crystal	symmetry	functional	remark	incompressibility [GPa]	measured
monoclinic RuLa₂NaO₆	C2/m	SevenNet-l3i5 (machine-learned potential)	not the ground state	92	-
α-cristobalite SiO2	P41212	r2SCAN meta-GGA	-	14	bulk modulus = 16.4 GPa (single crystal, Brillouin scattering)